DFT results

Task: estimate the DFT-PBE result for PdSn (Pnma).
Answer: unit cell dimension a 6.219 Å, b-axis length 3.993 Å, lattice parameter c 6.432 Å, mass per unit volume 9.362 g cm⁻³, avg. NN distance rNN 2.698 Å and min. internuclear distance 2.698 Å
In experiments on it, a = 6.13 Å (oP8, on the paper's own axes).

Task: estimate the MEAM (force field) result for hcp Al (P63/mmc).
Answer: volume per atom 17 Å^3/atom
When Al (Fm-3m) is measured, the volume is 16.60 Å³/atom (diffraction).